DFT results

According to r2SCAN meta-GGA, Zr4SiC2P [P-6m2] has an ab-plane electron-phonon resistivity at 300 K of 34.39 μΩ·cm, a phonon resistivity ρph parallel to c at T = 300 K of 163.9 μΩ·cm, a λe-ph of 0.481 and a 300 K electron mean free path of 4.943 nm.

At the HSE06 hybrid DFT level, HgAgNaSiSeTe₃ [P1] shows a computed lowest direct bandgap of 1.221 eV.

At the WC level, Sn₂Pb₂SSe₃ [Pmm2] (+1.5% [010] uniaxial strain) shows a strain energy per atom of 2.539 meV/atom and a σ (uniaxial, tension positive) of 1.953 GPa.

According to r2SCANh, SrBaGeSe₄ [Pm] has a computed bandgap of 2.36 eV.

According to DFT (PBEsol), Ir₃Ru₃W₂ [P6̄m2] has a K0 of 368 GPa.

At the HSE06+D3(BJ) level, nickel diselenide [P3̄m1] (biaxially strained by +2.4% in the (0001) plane, cell otherwise fixed) (remark: without LO-TO splitting) shows a highest-frequency Γ mode without LO–TO splitting of 287 cm⁻¹.

At the r2SCAN meta-GGA level, NbAuB [P-62m] shows a mean atomic volume of 13.5 Å3/atom.

At the PET-OMat-S (machine-learned potential) level, WRuCo2 [P4/mmm] (remark: without LO-TO splitting) shows a highest-frequency Γ mode without LO–TO splitting of 230 cm⁻¹.

At the PET-OMAD-S+D3(BJ) (machine-learned potential) level, Ga₂Te₂Se [Cm] shows a heat of formation of -0.25 eV per atom.

At the DFT (PBEsol) level, Hg3Mg3ZnSe7 [R3] shows a K0 of 51 GPa.

At the HSE06 hybrid DFT level, Ti2N2S [I4/mmm] (on the lattice of Hf2N2S) shows a computed lowest direct bandgap of 0.990 eV.

At the HSE06+D3 level, BeZnI2Br2 [C2] shows a calculated density of 3.825 g/cm3, an avg. NN distance rNN of 2.316 Å, an a-axis length of 8.529 Å, a lattice constant b of 11.27 Å, a lattice parameter c of 6.079 Å and an angle between the a and c axes of the conventional cell of 133.5 °.

At the HSE06 hybrid DFT level, AlB₂P₃ [P3m1] shows an a-axis length of 3.393 Å, a lattice parameter c of 8.593 Å, a calculated density of 2.743 g/cm3, an avg. NN distance rNN of 2.023 Å, a smallest first-neighbour distance of aluminum of 2.227 Å and a maximum distance from Al to its first-shell neighbors of 2.371 Å.

According to HSE06 hybrid DFT, Heusler SnPd₂Hf has a wavenumber of the lowest-lying optical phonon at the Brillouin zone centre (negative if imaginary) of 93.72 cm⁻¹.

At the BEEF-vdW level, CaPd2AsP3 [Imm2] (+2.4% biaxial strain in the (001) plane) shows a wavenumber of the lowest-lying optical phonon at the Brillouin zone centre (negative if imaginary) of 29.42 cm⁻¹.

At the r2SCAN meta-GGA level, Ga₇P₂As₅ [R3m] (remark: doubtful) shows a κph ∥ c at 300 K of 29.16 W m⁻¹ K⁻¹.

According to PET-MAD-S 1.6 (machine-learned potential), Ga₇P₂As₃Sb₂ [R3m] (remark: without LO-TO splitting) has a highest-frequency Γ mode without LO–TO splitting of 362 cm⁻¹.

According to HSE06 hybrid DFT, SiO2 [Cc] (+1.6% biaxial strain in the (010) plane, other dimensions held) has a computed lowest direct bandgap of 7.435 eV. As measured, unstrained SiO2 (P42/mnm) has an optical gap of 8.75 eV (single crystal, 290 K, optical absorption threshold).

According to r2SCAN meta-GGA, Hf₄Ge₃C [Pm3̄m] has a calculated density of 10.89 g/cm3, an avg. NN distance rNN of 2.620 Å, an a-axis length of 5.240 Å, an avg. distance from C to its 6 NNs of 2.620 Å and an avg. distance from Ge to its 6 NNs of 2.620 Å.

According to DFT (PBEsol), TiZr₅N₆ [P3̄m1] has a wavenumber of the lowest-lying optical phonon at the Brillouin zone centre (negative if imaginary) of 98.55 cm⁻¹, an ab-plane electron-phonon resistivity at 300 K of 15.52 μΩ·cm, a phonon resistivity ρph parallel to c at T = 300 K of 15.18 μΩ·cm, a λe-ph of 0.692 and a 300 K electron mean free path of 5.251 nm.

According to HSE06 hybrid DFT, CuCaGe [P6₃/mmc] has a density of states N(E) averaged over approximately EF ± 0.2 eV of 0.662 states/eV per atom.

At the HSE06 hybrid DFT level, SnCu₂STe₂ [Cmc2₁] shows a computed bandgap of 0.58 eV.

According to PET-OMat-S+D3(BJ) (machine-learned potential), ordered In₀.₇₅Al₀.₂₅N [P4̄3m] has a mean atomic volume of 14.2 Å3/atom.

According to DFT (PBEsol), SmSb₂O₄Br [P4/mmm] has a computed bandgap of 0.00 eV.

According to vdW-DF3-opt2, Hg₃As₂BrCl [P1] has a computed bandgap of 0.58 eV.

According to SevenNet-0 (machine-learned potential), BiGa₂SbO₈ [Cmmm] has a modulus of rigidity (Hill average) of 71.32 GPa, an isotropic Young's modulus in the Voigt–Reuss–Hill (VRH) scheme of 184.6 GPa, a polycrystalline Poisson's ratio ν (Hill average) of 0.294, a longitudinal sound velocity vl (polycrystalline) of 5.908 km s⁻¹, a S-wave velocity of the polycrystalline material of 3.188 km s⁻¹ and a Debye temperature from elastic wave velocities of 465.4 K.

At the HSE06+D3(BJ) level, ZnCdAl2I8 [P1] shows a K0 of 13 GPa.

At the DFT-LDA level, Mg₂K₂Si₂O₇ [P3̄1m] (external pressure of 4.5 GPa) (remark: without LO-TO splitting) shows a highest-frequency Γ mode without LO–TO splitting of 989 cm⁻¹.

According to vdW-DF2, Mg3Hf2TiIr3Ga3 [Imm2] (+3.6% biaxial strain in the (001) plane, other dimensions held) has a computed bandgap of 0.54 eV.

According to HSE06+D3, CuAu-ordered copper aluminum diselenide (+1.6% [110] uniaxial strain) has a wavenumber of the lowest-lying optical phonon at the Brillouin zone centre (negative if imaginary) of 62.38 cm⁻¹.

According to optPBE-vdW, Pd₃Nb₃Ti₃ZrHf₂ [Cmm2] has a heat of formation of -0.34 eV per atom.

At the r2SCAN meta-GGA level, Cu₂SrO₂ [I4₁/amd] (+0.8% [110] uniaxial strain) shows a static dielectric constant of 13.8.